Simulation summary

* LuTaO4 [P-4m2]: SevenNet-l3i5 (machine-learned potential) average volume per atom 11.2 Å³/atom [experiment: LuTaO4 (P2/c): volume = 11.92 Å³/atom (diffraction)]
* PbSrZr2O6 [Pmm2]: DFT-r2SCAN average volume per atom 14.5 Å³/atom